compound & space group & system & method & remark & highest zone-center phonon [cm-1] & experimental value \\
\hline
AlTaO4 & Pbcn & +1.6% biaxial strain in the (010) plane & MACE-MPA-0 (machine-learned potential) & without LO-TO splitting & 790 & - \\
TlF & Fm$\bar{3}$m & - & PBEsol & without LO-TO splitting & 61 & - \\
ordered Li$_{0.8}$Na$_{0.2}$F & I4/mmm & - & PBEsol & without LO-TO splitting & 592 & - \\
TiSiC$_2$ & P6$_3$mc & +1.5% biaxial strain in the (0001) plane & PBEsol & without LO-TO splitting & 787 & - \\
C54 TiSi2 & Fddd & at 12 GPa & PET-MAD-S 1.6 (machine-learned potential) & without LO-TO splitting & 484 & - \\
BiAsSeTe$_2$ & R3m & - & optB88-vdW & without LO-TO splitting & 184 & - \\
Cu2WS4 & - & sheet, +2% biaxial strain in its plane & rev-vdW-DF2 & without LO-TO splitting & 441 & - \\
NbSe$_2$ & - & two-dimensional structure, on the lattice of MoSe2 & PBE & without LO-TO splitting & 310 & - \\
ordered WSe$_{1.5}$Te$_{0.5}$ & Imm2 & - & PET-MAD-S 1.6+D3(BJ) (machine-learned potential) & without LO-TO splitting & 308 & - \\
TaVN$_2$ & P$\bar{6}$m2 & -1% biaxial strain in the (0001) plane & PET-OMAD-S (machine-learned potential) & without LO-TO splitting & 643 & - \\
zinc-blende GaAs & F-43m & +1% biaxial strain in the (110) plane & Tersoff (force field) & without LO-TO splitting & 344 & unstrained GaAs (F-43m): highest zone-centre phonon 269 cm⁻¹ (far-infrared ellipsometry) \\
ordered AlAs$_{0.5}$P$_{0.5}$ & P$\bar{4}$m2 & -1% uniaxial strain along [110] & PBE & without LO-TO splitting & 405 & - \\
WSSe & - & two-dimensional structure & PBEsol & without LO-TO splitting & 419 & - \\
Nb$_2$SiN & P4/mmm & - & PBE & without LO-TO splitting & 494 & - \\
Mg$_4$TiN$_4$ & P$\bar{4}$3m & on the lattice of Mg4ZrN4 & PBEsol & without LO-TO splitting & 570 & - \\
6H-SiC & P63mc & started as P63mc (form 2) & PBE+D3(BJ) & without LO-TO splitting & 942 & SiC (3-layer polytype, F-43m): highest zone-centre phonon 795 cm⁻¹ (Raman) \\
WSeTe & - & sheet, +2% biaxial strain in its plane & PBE & without LO-TO splitting & 267 & - \\
calcite CaCO$_3$ & - & - & PBEsol & without LO-TO splitting & 1432 & CaCO3 (calcite, R-3c): highest zone-centre phonon 1440 cm⁻¹ (powder, film, micro-Raman) \\
VSnO$_4$ & Pnc2 & - & PBE & without LO-TO splitting & 643 & - \\
CdHg$_2$SeTe$_2$ & P3m1 & +1.8% shear strain between [1-100] and [11-20] & PET-OMAD-S+D3(BJ) (machine-learned potential) & without LO-TO splitting & 168 & - \\
LiRuN & P6$_3$mc & - & TPSS & doubtful; without LO-TO splitting & 611 & - \\
Hg2SSe & P3m1 & - & Stillinger-Weber (force field) & without LO-TO splitting & 341 & - \\
InGa$_2$As$_3$ & I$\bar{4}$m2 & +2.4% biaxial strain in the (001) plane & PET-OMAD-S (machine-learned potential) & without LO-TO splitting & 237 & - \\
ThTe$_3$ & - & two-dimensional structure & PBEsol & without LO-TO splitting & 177 & - \\
ZnSiPSb & Pmm2 & - & PET-OMat-S (machine-learned potential) & without LO-TO splitting & 389 & - \\
Cd$_3$Se$_2$Te & Cmc2$_1$ & - & r2SCAN & without LO-TO splitting & 184 & - \\
zinc-blende TiC & - & - & PBE & without LO-TO splitting & 546 & - \\
ordered AlAs$_{0.5}$Sb$_{0.5}$ & R3m & - & PBEsol+D3(BJ) & without LO-TO splitting & 372 & - \\
MgZn4Se5 & R3m & - & PET-OMat-S (machine-learned potential) & without LO-TO splitting & 312 & - \\
wurtzite ZnSe & P6$_3$mc & - & MACE-MPA-0+D3(BJ) (machine-learned potential) & without LO-TO splitting & 212 & ZnSe (zinc blende, F-43m): highest zone-centre phonon 205 cm⁻¹ (powder, 300 K, Raman scattering) \\
hcp Li & - & +1% uniaxial strain along [11-20] & PBE & without LO-TO splitting & 302 & - \\
KNaBiNbO$_6$ & Pmmm & - & PBEsol & without LO-TO splitting & 746 & - \\